First-principles data

| crystal | symmetry | experiment | functional | remark | result |
|---|---|---|---|---|---|
| Ca4PrO(BO3)3 | Cm | - | DFT-r2SCAN | 4f levels left out | computed direct band gap 4.99 eV |
| Ir₂NiS₄ | Fd3̄m | - | DFT-HSE06 | - | computed direct band gap 0.79 eV |
| CdCuIrH₆ | C2 | - | DFT-r2SCAN | - | computed direct band gap 2.04 eV; computed band-gap energy (incl. SOC) 0.97 eV |
| OsHgCl₆ | C2/c | - | DFT-HSE06 | - | computed direct band gap 1.86 eV |
| K2Zn2Be2Si3O11 | Imma | - | DFT-HSE06 | - | computed direct band gap 5.53 eV; computed band-gap energy (incl. SOC) 5.53 eV |
| RbK2GaAs2 | Ibam | - | DFT-HSE06 | - | computed direct band gap 1.08 eV; computed band-gap energy (incl. SOC) 1.08 eV |
| RhAsS | P2₁3 | RhAsS (phase not stated): band gap = 1.2 eV | DFT-HSE06 | - | computed direct band gap 2.25 eV; computed band-gap energy (incl. SOC) 1.88 eV |
| Fr₂SeBr₆ | Fm3̄m | - | r²SCAN+rVV10 | - | computed direct band gap 2.30 eV; computed band-gap energy (incl. SOC) 1.93 eV; computed minimum vertical band gap in the presence of SOC 2.12 eV |
| TiMgCs₂S₄ | Fddd | - | DFT-HSE06 | - | computed direct band gap 3.29 eV; computed band-gap energy (incl. SOC) 3.29 eV |
| C14H12Cl2O2 | P-1 | - | DFT-HSE06 | - | computed direct band gap 3.18 eV; computed band-gap energy (incl. SOC) 2.69 eV |
| lutetium nitride | Fm3̄m | smallest direct gap = 1.55 eV (optical absorption edge), band gap = 1.6 eV (rock-salt) | DFT-HSE06 | - | computed direct band gap 1.58 eV; computed band-gap energy (incl. SOC) 0.81 eV |
| IrBiF₈ | P2₁/m | - | DFT-HSE06 | - | computed direct band gap 2.06 eV |